formula & space group & functional & result & observed \\
\hline
Sb$_{2}$Te$_{3}$ & Pmm2 & r2SCAN+D4 & volume per atom 31.0 Å3/atom & Sb2Te3 (R-3m): volume 31.24 Å³/atom (diffraction) \\
Nd$_{4}$O$_{4}$Se$_{3}$ & Amm2 & r2SCAN+rVV10 & ρ 6.68 g/cm³; energy above the convex hull of competing phases -22 meV per atom & density 6.86 g/cm³ (X-ray density) \\
KNbN$_{2}$ & I-42d & PBE & ρ 3.54 g/cm³; atomization energy per atom 5.42 eV atom⁻¹ & - \\
Rb$_{2}$MnMoBr$_{6}$ & P2/c & r2SCAN+U+rVV10 & volume per atom 31.7 Å3/atom & - \\
FeRhPtCu & P4mm & r2SCAN & ρ 12.95 g/cm³; energy above the convex hull of competing phases 25 meV per atom; atomization energy per atom 5.14 eV atom⁻¹; total DOS at the Fermi energy 0.30 per eV per atom & - \\
LiScIrSb & F-43m & PBE & magnetization M 0.00 μB per atom & - \\
Fe2O3 & C2/m & r2SCANh & formation energy per atom -1.79 eV atom⁻¹ & Fe2O3 (haematite, R-3c): formation enthalpy -824.2 kJ/mol (298.15 K) \\
K2CoH7 & P3m1 & r2SCAN & formation energy per atom -0.19 eV atom⁻¹ & - \\
KSnI$_{3}$ & R-3 & HSE06 & theoretical smallest direct gap 3.43 eV; theoretical band gap including spin-orbit coupling 3.18 eV & - \\
Zr(OH)4 & Cmmm & HSE06 & theoretical electronic band gap 3.86 eV & Zr(OH)4 (phase not stated): optical gap 2.75 eV (indirect, outer layer of anodic film on Zr, photocurrent spectroscopy) \\
LiPb$_{2}$GdS$_{4}$ & I4/mmm & r2SCAN & volume per atom 24.4 Å3/atom & - \\
SrLaNiFeO$_{6}$ & R3 & r2SCAN+U & magnetization M 0.50 μB per atom & - \\
β-NiO(OH) & C2/m & r2SCAN+U & formation energy per atom -1.01 eV atom⁻¹ & NiO(OH) (phase not stated): formation enthalpy -391.2 kJ/mol, or -1.014 eV/atom (298 K) \\
Mg$_{4}$Au$_{2}$P$_{3}$ & R-3m & r2SCAN & ρ 5.22 g/cm³; energy above the convex hull of competing phases 296 meV per atom; atomization energy per atom 3.00 eV atom⁻¹; total DOS at the Fermi energy 0.23 per eV per atom & - \\
CsBF$_{4}$ & Pnma & r2SCAN0 & theoretical smallest direct gap 11.37 eV; ρ 3.46 g/cm³; energy above the convex hull of competing phases -248 meV per atom & density 3.305 g/cm³ (barite type) \\
CrMoN$_{3}$ & P4/nmm & r2SCAN & maximum local magnetic moment 2.18 Bohr magnetons; magnetization 0.00 T; modulus of the electron spin polarization P(E$_{F}$) 0.0 %; energy by which FM order is favored over the best competing order -94.6 meV per magnetic atom & - \\
LuSF & R-3m & PBE & volume per atom 18.7 Å3/atom & volume 18.72 Å³/atom (diffraction) \\
mullite-type PrMn$_{2}$O$_{5}$ & - & r2SCAN+U & volume per atom 11.8 Å3/atom & volume 11.64 Å³/atom (diffraction) \\
Li3P & R-3m & LAK & magnetization M 0.00 μB per atom & - \\
Pt$_{3}$Ag$_{3}$In$_{8}$Al$_{4}$ & P4/mmm & r2SCAN & energy above the convex hull of competing phases 44 meV per atom; total DOS at the Fermi energy 0.37 per eV per atom & - \\
CdNiCrO$_{4}$ & Imma & r2SCAN & magnetization M 0.57 μB per atom & - \\
LiCrO$_{2}$ & R3m & r2SCAN+rVV10 & magnetization M 0.00 μB per atom & - \\
CoCrO(AsO$_{4}$) & C2/c & r2SCAN & formation energy per atom -1.64 eV atom⁻¹ & - \\
Li$_{3}$Cu$_{3}$V$_{2}$O$_{8}$ & P1 & DD-r2SCANH with spin-orbit coupling & DD-r2SCANH minimum direct gap minus fundamental gap 0.08 eV & - \\